{"compound": "zinc-blende gallium monoarsenide", "system": "[110], [001] shear strain component = +4.5%", "method": "PBE", "remark": "without LO-TO splitting", "highest zone-center phonon frequency [cm-1]": 258, "lab value": "unstrained GaAs (F-43m): highest zone-centre phonon 269 cm⁻¹ (far-infrared ellipsometry)"}
{"compound": "LaSi2", "space_group": "I4/mmm", "method": "PET-OMat-S (machine-learned potential)", "remark": "without LO-TO splitting", "highest zone-center phonon frequency [cm-1]": 473}
{"compound": "AlBNAs", "space_group": "R3m, rhombohedral", "method": "PET-MAD-S 1.6 (machine-learned potential)", "remark": "without LO-TO splitting", "highest zone-center phonon frequency [cm-1]": 923}
{"compound": "HfMoN", "space_group": "P3m1", "method": "SevenNet-l3i5 (machine-learned potential)", "remark": "without LO-TO splitting", "highest zone-center phonon frequency [cm-1]": 536}
{"compound": "CdCu3O4", "space_group": "Pm, monoclinic", "method": "MACE-MPA-0 (machine-learned potential)", "remark": "without LO-TO splitting", "highest zone-center phonon frequency [cm-1]": 441}
{"compound": "NiAs-type NiTe", "space_group": "P63/mmc", "system": "-3% uniaxial strain along [0001]", "method": "LDA", "remark": "without LO-TO splitting", "highest zone-center phonon frequency [cm-1]": 250}
{"compound": "AuAgPb2", "space_group": "Fm-3m", "method": "PBE", "remark": "without LO-TO splitting", "highest zone-center phonon frequency [cm-1]": 68}
{"compound": "ZrNF", "space_group": "F-43m", "system": "-0.5% uniaxial strain along [001]", "method": "PBEsol", "remark": "without LO-TO splitting", "highest zone-center phonon frequency [cm-1]": 530}
{"compound": "CoRuSi2", "space_group": "P4mm, tetragonal", "method": "PET-OMat-S (machine-learned potential)", "remark": "without LO-TO splitting", "highest zone-center phonon frequency [cm-1]": 409}
{"compound": "CaF2", "space_group": "Fm-3m", "method": "PBEsol", "remark": "without LO-TO splitting", "highest zone-center phonon frequency [cm-1]": 320, "lab value": "highest zone-centre phonon 320 cm⁻¹ (fluorite, Raman spectroscopy)"}
{"compound": "BaCaTi2O6", "space_group": "P4/mmm, tetragonal", "system": "+1.5% (001) biaxial strain, out-of-plane dimension fixed", "method": "PBEsol", "remark": "without LO-TO splitting", "highest zone-center phonon frequency [cm-1]": 760}
{"compound": "Nb2CGe MAX phase", "space_group": "P63/mmc, hexagonal", "method": "SevenNet-0 (machine-learned potential)", "remark": "without LO-TO splitting", "highest zone-center phonon frequency [cm-1]": 520}
{"compound": "CaSnO2S", "space_group": "P4/mmm, tetragonal", "method": "SevenNet-0 (machine-learned potential)", "remark": "without LO-TO splitting", "highest zone-center phonon frequency [cm-1]": 650}
{"compound": "diindium trisulfide", "space_group": "R-3m, rhombohedral", "system": "biaxial ε∥ = -0.75%, (0001) plane", "method": "r2SCAN+rVV10", "remark": "without LO-TO splitting", "highest zone-center phonon frequency [cm-1]": 302, "lab value": "unstrained In2S3 (tetragonal defect spinel, I41/amd): highest zone-centre phonon 367 cm⁻¹ (Raman scattering)"}
{"compound": "SnSi3C4", "space_group": "Amm2, orthorhombic", "system": "+1.6% strain along the [100] axis, no transverse cell relaxation", "method": "GFN1-xTB (tight binding)", "remark": "without LO-TO splitting", "highest zone-center phonon frequency [cm-1]": 802}
{"compound": "L10 CoNi", "system": "15 GPa", "method": "vdW-DF-cx", "remark": "without LO-TO splitting", "highest zone-center phonon frequency [cm-1]": 343}
{"compound": "Ge9Si", "space_group": "I-4m2, tetragonal", "method": "PET-OMAD-S (machine-learned potential)", "remark": "without LO-TO splitting", "highest zone-center phonon frequency [cm-1]": 380}
{"compound": "SnSi2O6", "space_group": "C2, monoclinic", "system": "uniaxial [100] strain of -1.5%", "method": "PET-MAD-S 1.6 (machine-learned potential)", "remark": "without LO-TO splitting", "highest zone-center phonon frequency [cm-1]": 1067}
{"compound": "Sc3Y2GaN6", "space_group": "R3, rhombohedral", "method": "PBE", "remark": "without LO-TO splitting", "highest zone-center phonon frequency [cm-1]": 623}
{"compound": "calcium boride", "space_group": "Pm-3m, cubic", "method": "PBEsol", "remark": "without LO-TO splitting", "highest zone-center phonon frequency [cm-1]": 1289, "lab value": "highest zone-centre phonon 1279 cm⁻¹ (powder, Raman at ambient pressure)"}
{"compound": "TiPt", "space_group": "Pm-3m", "system": "on the lattice of TiFe", "method": "SevenNet-l3i5 (machine-learned potential)", "remark": "without LO-TO splitting", "highest zone-center phonon frequency [cm-1]": 244}
{"compound": "tripotassium antimonide", "space_group": "P63/mmc, hexagonal", "method": "LDA", "remark": "without LO-TO splitting", "highest zone-center phonon frequency [cm-1]": 140}
{"compound": "GeSi5", "space_group": "P3m1, trigonal", "system": "biaxial ε∥ = +2.25%, (0001) plane", "method": "Tersoff (force field)", "remark": "without LO-TO splitting", "highest zone-center phonon frequency [cm-1]": 511}
{"compound": "Ti3Al3C5", "space_group": "P63/mmc, hexagonal", "method": "SevenNet-0 (machine-learned potential)", "remark": "without LO-TO splitting", "highest zone-center phonon frequency [cm-1]": 785}